How well do first-principles methods describe spinel Lu2CdSe4?

### Density
| source | value | notes |
|---|---|---|
| r2SCAN | 6.68 g/cm³ | calculated |
| PBEsol | 6.888 g/cm³ | calculated |
| r2SCAN+rVV10 | 6.8 g/cm³ | calculated |
| HSE06+D3 | 6.9 g/cm³ | calculated |
| experiment | 6.7 g/cm³ | spinel |

### Lattice constant a
| source | value | notes |
|---|---|---|
| PBEsol | 11.45 Å | calculated |
| experiment | 11.515 Å | experimental value from ICSD |
| experiment | 11.5 Å | spinel |